First-principles data

(010) ordered GaP<sub>0.5</sub>Sb<sub>0.5</sub> surface (C2/m), film thickness 7.3 Å / DFT-PBEsol / E<sub>surf</sub> 0.65 J/m2
Hf<sub>4</sub>CN (I4<sub>1</sub>md) / BEEF-vdW / average DOS within approximately ±0.4 eV of the Fermi level 0.484 states/eV per atom
zinc blende CdS / DFT-HSE06 / volume 25.5 Å3/atom [experimental value: volume = 24.81 Å³/atom (diffraction)]
Co<sub>5</sub>Ge<sub>3</sub> (P6<sub>3</sub>/mcm), Pb at the Ge position (Pb<sub>Ge</sub>), 1 of 12 replaced / DFT-HSE06 (remark: doubtful: the run may have ended in a false, metastable or unconverged electronic or spin state) / average DOS within approximately ±0.4 eV of the Fermi level 0.160 states/eV per atom / degree of spin polarisation around E<sub>F</sub> 27.00 % / net μ<sub>spin</sub> per cell 26.01 μ_B / max. atomic spin moment m<sub>s</sub> 1.775 μ_B
Y<sub>3</sub>Ni<sub>2</sub>CuAl<sub>3</sub> (P-62m) / DFT-HSE06 / average DOS within approximately ±0.2 eV of the Fermi level 0.484 states/eV per atom
Pb<sub>2</sub>TiNbO<sub>6</sub> (P4/mmm), Sn at the Pb position (Sn<sub>Pb</sub>), 1 of 8 replaced / DFT-PBEsol / average DOS within approximately ±0.4 eV of the Fermi level 0.267 states/eV per atom
CdZn4S3Se2 (I-4m2) / DFT-PBEsol / electron effective mass 0.12 m₀
LiCN (Pnma) / DFT-PBEsol / formation energy per atom -0.22 eV atom⁻¹ [experimental value: formation enthalpy = -121 kJ/mol]
Ca<sub>5</sub>MnSe<sub>6</sub> (C2/m) / DFT-PBEsol / max. atomic spin moment m<sub>s</sub> 4.465 μ_B
(11-20) Sr<sub>2</sub>Ca<sub>4</sub>La surface (P3m1), film thickness 5.8 Å / WC (remark: doubtful: it includes the strain energy of another functional's geometry) / E<sub>surf</sub> 0.72 J/m2
(001) Mg<sub>2</sub>Pd<sub>2</sub>Ga<sub>3</sub> surface (C2/m), film thickness 12.4 Å / DFT-PBEsol (remark: doubtful) / average DOS within approximately ±0.2 eV of the Fermi level 0.359 states/eV per atom
Y3LuCu4C4 (I-42m) / r²SCAN+SOC / energy of mixing ΔE<sub>mix</sub> (reference states: YCuC and LuCuC, both in space group P42/mmc) 1.426 meV atom⁻¹
Nb2ZnAl3 (P63/mmc), Li substituting for Zn, 1 in 6 / DFT-r2SCAN / cell parameter a 5.136 Å / lattice parameter c 8.103 Å / mean dopant-site bond length (CN = 6) 2.484 Å / ΔV<sub>atom</sub>/V<sub>atom</sub> -0.009 %
YMnC<sub>2</sub> (P6<sub>3</sub>/mmc), P at the C position (P<sub>C</sub>), 1 of 16 replaced / DFT-PBEsol (remark: doubtful) / net μ<sub>spin</sub> per cell 12.9 μ_B
(10-10) Au<sub>5</sub>Cu surface (P-62m), film thickness 12.7 Å / EAM (force field) / E<sub>surf</sub> 1.24 J/m2
In<sub>3</sub>AlP<sub>2</sub>As<sub>2</sub> (P3m1), neutral P-on-Al antisite (P<sub>Al</sub>), cell size N<sub>atoms</sub> = 32 / DFT-r2SCAN / average outward breathing displacement of the defect's nearest neighbours 0.033 Å / maximum host-atom displacement 0.134 Å
TaPt2, (001) film, about 10 Å thick / WC / work function φ 4.76 eV
Cd<sub>3</sub>Se<sub>2</sub>Te (Fdd2), P at the Se position (P<sub>Se</sub>) (site 2 of 3), 1 of 8 replaced / WC / computed largest energy gap near the Fermi level 0.340 eV / computed electronic gap between occupied and empty levels 0.000 eV
(101) Cr<sub>2</sub>B surface (I4/mcm), film thickness 11.4 Å / DFT-r2SCAN / E<sub>surf</sub> 3.67 J/m2
(101) Ti<sub>4</sub>Ru<sub>5</sub>Ge surface (P4/mmm), film thickness 9.0 Å / DFT-r2SCAN / average DOS within approximately ±0.2 eV of the Fermi level 0.401 states/eV per atom
CaBiO<sub>2</sub>I (Cmcm) / DFT-PBEsol / isotropic shear modulus μ (Hill approximation) 21.83 GPa / Young's modulus (Voigt–Reuss–Hill average) 56.45 GPa / ν (Hill average) 0.293 / longitudinal sound speed in the polycrystalline material 3.398 km/s / shear sound speed (polycrystalline) 1.840 km/s
MgNi<sub>3</sub>F<sub>8</sub> (R-3m), two-dimensional (2D) nanosheet, number of layers: 1 / PBEsol+SOC / net magnetization 0.50 μB/atom
Cs<sub>5</sub>Nb<sub>2</sub>S<sub>4</sub>Br<sub>9</sub> (Immm), neutral Nb-on-Br antisite (Nb<sub>Br</sub>) (site 1 of 3), cell size N<sub>atoms</sub> = 40 / DFT-r2SCAN / net μ<sub>spin</sub> per cell 6 μ_B
Nb4SbSe8 (F-43m) / DFT-PBEsol / lowest optical-branch frequency at the BZ center (negative for an imaginary mode) -70.96 1/cm
Mg<sub>8</sub>TaNb<sub>3</sub>O<sub>18</sub> (P3) / DFT-PBEsol / electron effective mass 1.45 m₀
(110) TiMn<sub>2</sub>Sb surface (Fm-3m), film thickness 6.4 Å / DFT-PBEsol (remark: doubtful) / nearest-neighbor distance averaged over all atoms 2.565 Å / extent of the slab's atomic coordinates along the surface normal 4.626 Å / separation of the closest pair of atoms 2.554 Å
Sn<sub>4</sub>Hg<sub>2</sub>Se<sub>2</sub>STe<sub>3</sub> (Pm) / DFT-HSE06 / median of the optical transition energies 2.825 eV / energy of mixing ΔE<sub>mix</sub> (reference states: Sn<sub>4</sub>Hg<sub>2</sub>S<sub>3</sub>Te<sub>3</sub> and Sn<sub>4</sub>Hg<sub>2</sub>Se<sub>3</sub>Te<sub>3</sub>, both in space group Pm) -1.997 meV atom⁻¹
La<sub>5</sub>Ag<sub>2</sub>Sb (I4/mcm), Mg at the Ag position (Mg<sub>Ag</sub>), 1 of 8 replaced / vdW-DF2 / average DOS within approximately ±0.4 eV of the Fermi level 1.403 states/eV per atom
FeAuZn (P4/nmm), (110) surface, 8.3 Å film / DFT-PBEsol / work function φ 4.94 eV
HfZr<sub>3</sub>Co<sub>4</sub>Zn<sub>4</sub> (Cm) / DFT-r2SCAN / theoretical density 8.718 g/cc / nearest-neighbor distance averaged over all atoms 2.558 Å / cell parameter a 7.992 Å / b-axis lattice constant 10.16 Å / lattice parameter c 4.881 Å / lattice parameter β (conventional cell) 114.1 °
delta-Al3Ni2 (P-3m1), As substituting for Al (11-fold site), 1 in 18 / SCAN (remark: doubtful: it includes the strain energy of another functional's geometry) / ΔE<sub>sub</sub> 0.65 eV
SrPdZnGa (R3m), neutral Sr vacancy (V<sub>Sr</sub>), relative to the pure elements, supercell of 32 atoms / DFT-PBEsol / formation enthalpy 2.62 eV